Computed values

DFT-HSE06 run on Nd₂CuO₄ (I4/mmm) finished: largest spin moment on one atom = 2.790 μB [expt.: ordered moment 1.3 μB (for Nd, roughly, at 0.4 K, by neutron scattering, on a single crystal)]
DFT-r2SCAN run on Tl₆Fe₂O₅ (Cm), keeping the K₆Fe₂O₅ lattice finished: largest spin moment on one atom = 3.443 μB